{"compound": "monoclinic Cd4GeTe6", "space_group": "No. 9", "method": "HSE06+D3", "calculated smallest valence-to-conduction band separation at the same k-point [eV]": 0.66, "calculated Eg (with SOC) [eV]": 0.46, "ρ [g/cm³]": 6.26, "energy relative to competing phases [meV atom⁻¹]": 30}
{"compound": "tetragonal Tl9BiTe6(211) surface", "space_group": "No. 87", "method": "r2SCAN+rVV10", "remark": "perhaps lowered by a distortion", "E_surf [J/m2]": 0.37}
{"compound": "tetragonal Fe5Si3", "space_group": "No. 140", "method": "r²SCAN", "rigidity modulus [GPa]": 108, "modulus of elasticity [GPa]": 273, "experiment": "Fe5Si3 (P63/mcm): Young's modulus = 225 GPa (polycrystal, 273 K, flexural resonance)"}
{"compound": "hexagonal Ca2Sn", "space_group": "No. 194", "method": "r²SCAN", "magnetic moment [μB per atom]": 0.00}
{"compound": "tetragonal V5Rh3(001) surface", "space_group": "No. 115", "method": "r²SCAN", "workfunction [eV]": 4.48}
{"compound": "tetragonal SmCrCoSi2(103) surface", "space_group": "No. 129", "method": "r²SCAN", "workfunction [eV]": 3.89}
{"compound": "Sc2RhSi2", "space_group": "C2/m", "method": "r²SCAN", "ρ [g/cm³]": 4.86, "energy relative to competing phases [meV atom⁻¹]": 18, "energy of cohesion [eV atom⁻¹]": 5.60, "Fermi-level density of states [per eV per atom]": 0.50}
{"compound": "Y2PtSe5", "space_group": "P-3", "method": "r2SCAN+rVV10", "ρ [g/cm³]": 6.06, "energy relative to competing phases [meV atom⁻¹]": 79, "energy of cohesion [eV atom⁻¹]": 5.00}
{"compound": "monoclinic YScMnNiIr", "space_group": "No. 14", "system": "spin-unpolarized", "method": "r²SCAN", "E_f [eV atom⁻¹]": -0.30}
{"compound": "hexagonal NaAu3Sn4(10-10) surface", "space_group": "No. 186", "method": "r²SCAN", "workfunction [eV]": 3.87}
{"compound": "triclinic Mo20O49", "space_group": "No. 1", "method": "r2SCAN+U", "bulk modulus B [GPa]": 42}
{"compound": "α-MoO3", "space_group": "No. 62", "method": "r2SCAN+rVV10", "bulk modulus B [GPa]": 61}
{"compound": "orthorhombic InRuO4", "space_group": "No. 18", "method": "r²SCAN", "magnetic moment [μB per atom]": 0.00}
{"compound": "tetragonal K2Na3B3", "space_group": "No. 139", "method": "r²SCAN", "E_f [eV atom⁻¹]": 0.02}
{"compound": "tetragonal Ti2V5Al", "space_group": "No. 123", "method": "r²SCAN", "maximum local magnetic moment [Bohr magnetons]": 1.99, "saturation magnetisation μ_0M_s [T]": 0.00, "magnitude of the spin polarization at the Fermi level [%]": 0.00}
{"compound": "monoclinic Nb2PdSn2", "space_group": "No. 12", "method": "r²SCAN", "volume [Å³/atom]": 19.8}
{"compound": "monoclinic Sn2SiO4", "space_group": "No. 3", "method": "r2SCAN+rVV10", "E_f [eV atom⁻¹]": -2.10}
{"compound": "cubic AcAuSn", "space_group": "No. 216", "method": "r²SCAN", "bulk modulus B [GPa]": 67}
{"compound": "orthorhombic Sm2Mn2AlGe2Si", "space_group": "No. 38", "method": "r²SCAN", "volume [Å³/atom]": 19.5}
{"compound": "orthorhombic NaNiF3", "space_group": "No. 62", "method": "r²SCAN", "magnetic moment [μB per atom]": 0.00, "experiment": "NaNiF3 (phase not stated): saturation moment per atom = 0.0118 μB (in a saturating field, 77 K, weak ferromagnetic moment of canted antiferromagnet)"}
{"compound": "hexagonal NdNi2SbO6", "space_group": "No. 176", "method": "r2SCAN+U+rVV10", "E_f [eV atom⁻¹]": -2.03}
{"compound": "monoclinic Fe2AsSe3", "space_group": "No. 6", "method": "r²SCAN", "volume [Å³/atom]": 16.5}
{"compound": "orthorhombic MoFeSi", "space_group": "No. 62", "method": "r²SCAN", "magnetic moment [μB per atom]": 0.00}
{"compound": "tetragonal TiCo2Pt", "space_group": "No. 123", "method": "r²SCAN", "E_f [eV atom⁻¹]": -0.49}